DFT results

Crystal & Symmetry & Case & Functional & Remark & Result & experiment \\
\hline
Li3BN2 & P42/mnm & at 15 GPa & DFT (PBEsol) & - & unit-cell parameter a 4.491 Å; cell length c 4.672 Å; theoretical density 2.102 g/cm³; ⟨d_NN⟩ 1.635 Å; shortest bond length from B to its first coordination sphere 1.328 Å; longest center-to-vertex distance in the B coordination polyhedron 1.328 Å & Li3BN2 (P42/mnm) at ambient pressure: a = 4.644, c = 5.259 Å (diffraction); Li3BN2 (α, tetragonal, P42212) at ambient pressure: density = 1.747 g/cm³ (calculated from X-ray cell) \\
MoZnN₂ & P6₃/mmc, #194 & - & r2SCAN meta-GGA & - & unit-cell parameter a 2.909 Å; cell length c 10.72 Å; theoretical density 8.007 g/cm³; ⟨d_NN⟩ 2.134 Å; shortest bond length from Mo to its first coordination sphere 2.119 Å; longest center-to-vertex distance in the Mo coordination polyhedron 2.119 Å & - \\
GeSi5C2 & P3m1 & - & DFT (PBEsol) & - & unit-cell parameter a 3.373 Å; cell length c 11.96 Å; theoretical density 3.339 g/cm³; ⟨d_NN⟩ 2.051 Å & - \\
chalcopyrite AgAlSe2 & I-42d & at 2 GPa & r2SCAN meta-GGA & - & unit-cell parameter a 5.951 Å; cell length c 10.77 Å; theoretical density 5.096 g/cm³; ⟨d_NN⟩ 2.441 Å; shortest bond length from Se to its first coordination sphere 2.377 Å; longest center-to-vertex distance in the Se coordination polyhedron 2.632 Å & AgAlSe2 (I-42d) at ambient pressure: a = 5.968 Å; AgAlSe2 (chalcopyrite, I-42d) at ambient pressure: density = 5.07 g/cm³ (X-ray) \\
CuO & F-43m & - & r2SCAN meta-GGA & - & unit-cell parameter a 4.464 Å; theoretical density 5.941 g/cm³; ⟨d_NN⟩ 1.933 Å; shortest bond length from Cu to its first coordination sphere 1.933 Å; longest center-to-vertex distance in the Cu coordination polyhedron 1.933 Å & CuO (tenorite, C2/c): density = 6.509 g/cm³ (299 K, X-ray density) \\
TbFCl₂ & C2/c, #15 & - & DFT (PBEsol) & - & unit-cell parameter a 8.800 Å; lattice parameter b 5.814 Å; cell length c 6.767 Å; theoretical density 5.069 g/cm³; ⟨d_NN⟩ 2.477 Å; β angle of the conventional unit cell 109.7 degrees & - \\
Ge₃Si₄ & R3m, #160 & - & r2SCAN meta-GGA & - & unit-cell parameter a 3.914 Å; cell length c 67.05 Å; theoretical density 3.698 g/cm³; ⟨d_NN⟩ 2.380 Å & - \\
Ba2SrPbSe4 & P2/m & - & r2SCAN meta-GGA & - & unit-cell parameter a 7.870 Å; lattice parameter b 4.556 Å; cell length c 7.896 Å; theoretical density 5.508 g/cm³; ⟨d_NN⟩ 3.190 Å; β angle of the conventional unit cell 109.5 degrees & - \\
CrRbF₆ & R3̄, #148 & -3.6% equibiaxial strain in (0001) & r2SCAN meta-GGA & - & unit-cell parameter a 7.189 Å; cell length c 7.569 Å; theoretical density 3.698 g/cm³; ⟨d_NN⟩ 1.898 Å; shortest bond length from F to its first coordination sphere 1.766 Å; longest center-to-vertex distance in the F coordination polyhedron 1.766 Å & - \\
GaZn₃Mg₄ & P4/mmm, #123 & - & r2SCAN meta-GGA & doubtful: the k-mesh, or the interpolation on it, may be too coarse & unit-cell parameter a 3.242 Å; cell length c 13.48 Å & - \\
PbCdF₆ & R3̄, #148 & -1.5% equibiaxial strain in (0001) & r2SCAN meta-GGA & - & unit-cell parameter a 5.232 Å; cell length c 15.52 Å; theoretical density 5.873 g/cm³; ⟨d_NN⟩ 2.095 Å; shortest bond length from F to its first coordination sphere 2.077 Å; longest center-to-vertex distance in the F coordination polyhedron 2.221 Å & - \\
TiAuGa & F-43m & - & r2SCAN meta-GGA & - & unit-cell parameter a 6.051 Å; theoretical density 9.432 g/cm³; ⟨d_NN⟩ 2.620 Å; shortest bond length from Ga to its first coordination sphere 2.620 Å; longest center-to-vertex distance in the Ga coordination polyhedron 2.620 Å & - \\
ordered Cd₀.₂₅Hg₀.₂₅Zn₀.₅Te & R3m, #160 & - & r2SCAN meta-GGA & - & unit-cell parameter a 4.478 Å; cell length c 44.10 Å; theoretical density 6.207 g/cm³; ⟨d_NN⟩ 2.712 Å & - \\
InSbSe₃ & Cmc2₁, #36 & +3% axial strain in the [100] direction & r2SCAN+D3(BJ) & - & unit-cell parameter a 4.070 Å; lattice parameter b 19.55 Å; cell length c 6.733 Å; theoretical density 5.870 g/cm³; ⟨d_NN⟩ 2.731 Å; shortest bond length from Se to its first coordination sphere 2.667 Å & unstrained InSbSe3 (α, orthorhombic): density = 6.07 g/cm³ \\
FeNi2Te4 & C2/m & +3% biaxial strain in the (001) plane & r2SCAN meta-GGA & - & unit-cell parameter a 12.86 Å; lattice parameter b 4.015 Å; cell length c 6.563 Å; theoretical density 7.817 g/cm³; ⟨d_NN⟩ 2.577 Å; shortest bond length from Fe to its first coordination sphere 2.577 Å & - \\
Kr (krypton) & Pm3̄n, #223 & P = 3 GPa & HSE06+D3 & - & unit-cell parameter a 6.634 Å; theoretical density 3.813 g/cm³; ⟨d_NN⟩ 3.415 Å; shortest bond length from Kr to its first coordination sphere 3.317 Å; longest center-to-vertex distance in the Kr coordination polyhedron 4.062 Å; volume change -37.45 % & Kr (solid, Fm-3m) at ambient pressure: density = 3.07 g/cm³ (solidified gas) \\
GaLiSSe & I2₁2₁2₁, #24 & - & HSE06 hybrid DFT & - & unit-cell parameter a 5.654 Å; lattice parameter b 5.783 Å; cell length c 10.59 Å; theoretical density 3.602 g/cm³; ⟨d_NN⟩ 2.363 Å; longest center-to-vertex distance in the Ga coordination polyhedron 2.405 Å & - \\
Si₃CGe₂ & I4̄m2, #119 & -3.6% axial strain in the [110] direction & r2SCAN meta-GGA & - & unit-cell parameter a 3.577 Å; cell length c 15.77 Å; theoretical density 3.980 g/cm³; ⟨d_NN⟩ 2.179 Å; shortest bond length from C to its first coordination sphere 2.047 Å; longest center-to-vertex distance in the C coordination polyhedron 2.047 Å & - \\
In₃Hg₂Na₃Te₈ & P4̄, #81 & P = 1.5 GPa & HSE06 hybrid DFT & - & unit-cell parameter a 6.837 Å; cell length c 12.25 Å; theoretical density 5.321 g/cm³; ⟨d_NN⟩ 2.818 Å; shortest bond length from In to its first coordination sphere 2.771 Å; longest center-to-vertex distance in the In coordination polyhedron 2.774 Å & - \\
Al₂NP & R3m, #160 & -4.5% equibiaxial strain in (0001) & r2SCAN meta-GGA & - & unit-cell parameter a 3.302 Å; cell length c 17.72 Å; theoretical density 2.946 g/cm³; ⟨d_NN⟩ 1.997 Å; shortest bond length from P to its first coordination sphere 2.214 Å; longest center-to-vertex distance in the P coordination polyhedron 2.331 Å & - \\
PdRb₂S₂ & Immm, #71 & +1% axial strain in the [100] direction & r2SCAN meta-GGA & - & unit-cell parameter a 3.689 Å; lattice parameter b 7.337 Å; cell length c 9.834 Å; theoretical density 4.261 g/cm³; ⟨d_NN⟩ 2.792 Å; shortest bond length from S to its first coordination sphere 2.397 Å & - \\
ordered Ta₀.₅Nb₀.₅As₀.₅P₀.₅ & Pmm2, #25 & -2% equibiaxial strain in (001) & r2SCAN meta-GGA & - & unit-cell parameter a 3.317 Å; lattice parameter b 3.326 Å; cell length c 11.83 Å; theoretical density 9.666 g/cm³; ⟨d_NN⟩ 2.544 Å; shortest bond length from Ta to its first coordination sphere 2.515 Å & - \\
N (nitrogen) & Immm, #71 & P = 6 GPa & r2SCAN+D3(BJ) & - & unit-cell parameter a 3.067 Å; lattice parameter b 4.120 Å; theoretical density 1.757 g/cm³; ⟨d_NN⟩ 1.105 Å; shortest bond length from N to its first coordination sphere 1.105 Å; longest center-to-vertex distance in the N coordination polyhedron 1.105 Å & N2 (face-centred cubic, Pa-3) at ambient pressure: density = 1.026 g/cm³ (single crystal) \\
ordered Si₀.₅Ge₀.₅ & P2₁, #4 & - & r2SCAN meta-GGA & - & unit-cell parameter a 5.806 Å; lattice parameter b 6.933 Å; cell length c 5.821 Å; theoretical density 4.283 g/cm³; ⟨d_NN⟩ 2.413 Å; β angle of the conventional unit cell 90.08 degrees & - \\